[DFT (r2SCAN)] gallium aluminum phosphide Ga3AlP4 (R3m): lattice constant a = 3.860 Å, lattice constant c = 37.81 Å, density = 3.675 g/cm³, mean distance to the nearest neighbour = 2.362 Å
[PBE0] CoC2N2S2 (C2/m), at 2 GPa (remark: doubtful: the run may have ended in a false, metastable or unconverged electronic or spin state): largest spin moment on one atom = 0.908 μB; vs experiment: CoC2N2S2 (C2/m): ordered moment 3.02 μB (for Co, at 1.5 K, by neutron diffraction, on a powder)
[optB88-vdW] α-PbO (P4/nmm), +3% biaxial strain in the (110) plane: calculated band gap = 1.57 eV; vs experiment: unstrained PbO (α, P4/nmm): band gap 1.96 eV (direct)
[DFT (r2SCAN)] HfSn2 intermetallic (Cmcm), -2.25% biaxial strain in the (001) plane, other dimensions held: mean distance to the nearest neighbour = 2.936 Å, shortest distance from Sn to its first shell of neighbours = 2.913 Å, longest distance from Sn to its first shell of neighbours = 3.519 Å
[hybrid DFT (HSE06)] Mg2Hg2S3Se (Pmm2), on the lattice of Cd2Mg2S3Se (remark: without LO-TO splitting): highest zone-center phonon = 369 cm⁻¹
[PET-OMat-S (machine-learned potential)] ZnAg2GeS2Se2 (Fmm2): lowest optical phonon at the zone centre (negative if imaginary) = 42.53 cm⁻¹
[DFT (r2SCAN)] ZrHfCS (P-6m2): calculated band gap = 0.00 eV
[DFT-PBEsol] AlBN2 (P3m1), -0.5% biaxial strain in the (0001) plane: volume = 8.2 Å³ per atom
[PET-OMat-S (machine-learned potential)] sodium iridium sulfide NaIrS2 (R3m): shear modulus (Hill average) = 30.40 GPa, Young's modulus (Hill average) = 80.01 GPa, elastic constant C11 = 155.1 GPa, elastic constant C12 = 51.82 GPa, elastic constant C13 = 21.24 GPa, elastic constant C33 = 155.1 GPa
[DFT-PBEsol] NiPdAu2Sb8 (I4/mmm): lowest optical phonon at the zone centre (negative if imaginary) = 53.05 cm⁻¹
[DFT (r2SCAN)] calcium titanium fluoride CaTiF6 (Fm-3m), +2% uniaxial strain along [110], other dimensions held (remark: without LO-TO splitting): highest zone-center phonon = 641 cm⁻¹
[DFT-PBEsol] GaInCu2Se2Te2 (C2): volume = 25.4 Å³ per atom
[DFT-PBEsol] Ni2AuZn3 (P4/mmm): elastic constant C33 = 169.2 GPa, elastic constant C44 = 60.69 GPa, Poisson's ratio (Hill average) = 0.372, longitudinal speed of sound in a polycrystal = 4.436 km/s, transverse speed of sound in a polycrystal = 2.002 km/s, elastic Debye temperature = 287.3 K
[DFT-PBEsol] lithium aluminum sulfide LiAlS2 (I-42d): hole mass (harmonic mean over directions) = 0.702 m_e, shear modulus (Hill average) = 21.30 GPa, Young's modulus (Hill average) = 55.63 GPa, elastic constant C11 = 67.76 GPa, elastic constant C12 = 31.00 GPa
[hybrid DFT (HSE06)] sodium lithium selenide Na3LiSe2 (P-4m2): calculated band gap = 3.25 eV
[hybrid DFT (HSE06)] Ti5Ru3 intermetallic (P4/mmm): lowest optical phonon at the zone centre (negative if imaginary) = 89.48 cm⁻¹
[optB88-vdW] zinc molybdenum sulfide ZnMoS4 (P2/c): calculated band gap = 0.00 eV
[hybrid DFT (HSE06)] TaNbRuCu intermetallic (P2/m): formation energy = -0.12 eV per atom
[DFT (r2SCAN)] hafnium tantalum niobium carbide HfTaNbC2 (Imm2), +1% biaxial strain in the (001) plane: lattice constant a = 3.249 Å, lattice constant b = 4.396 Å, lattice constant c = 9.779 Å, density = 11.33 g/cm³, mean distance to the nearest neighbour = 2.204 Å, shortest distance from Ta to its first shell of neighbours = 2.175 Å
[hybrid DFT (HSE06)] yttrium indium nitride YInN2 (I-42d): calculated smallest direct gap = 2.638 eV
[PET-OMat-S (machine-learned potential)] SnCdAg2S2Se2 (C2): formation energy = -0.35 eV per atom
[hybrid DFT (HSE06)] HfCa6Se2S6 (Fm-3m): calculated band gap = 3.24 eV
[MN15-L] barium iridium rhodium oxide BaIrRhO6 (P312), +1% uniaxial strain along [0001]: density of states within about 0.2 eV of the Fermi level = 0.339 states/eV per atom
[DFT (r2SCAN)] Pb2HgSe2Te (P-3m1) (remark: doubtful: the gap is so narrow that the bands may be inverted): hole mass (harmonic mean over directions) = 0.562 m_e